[r²SCAN] tetragonal Cd4PbSe5 [No. 82]: volume = 30.8 Å³/atom
[BEEF-vdW] BaSi2 [P6/mmm], +1% uniaxial strain along [11-20]: volume = 25.1 Å³/atom [experimental value: unstrained BaSi2 (P6/mmm): volume 26.87 Å³/atom (diffraction)]
[SCAN+rVV10] YNiB2 [Amm2], +2.25% uniaxial strain along [100]: volume = 13.7 Å³/atom
[r²SCAN] tetragonal InSc2Y3N6 [No. 123]: volume = 13.3 Å³/atom
[r2SCAN+rVV10] monoclinic HfPbK2Te4 [No. 10]: volume = 34.5 Å³/atom
[r²SCAN] CuCNS [P63mc]: volume = 17.0 Å³/atom [experimental value: CuCNS (Pbca): volume 16.53 Å³/atom (diffraction)]
[PBEsol] trigonal Na2RbCs3P2 [No. 156]: volume = 36.3 Å³/atom
[PBEsol] Cs2KRbAu2P2 [Pm], at 2 GPa: volume = 28.8 Å³/atom
[PET-OMAD-S (machine-learned potential)] trigonal Sr3S2Te [No. 164]: volume = 29.4 Å³/atom
[GFN1-xTB (tight binding)] rhombohedral Ga7P2As3Sb2 [No. 160]: volume = 24.9 Å³/atom
[r2SCAN+SOC] tetragonal Zn2RhV5 [No. 115]: volume = 13.2 Å³/atom
[PET-MAD-S 1.6 (machine-learned potential)] orthorhombic InCuSTe [No. 24]: volume = 25.4 Å³/atom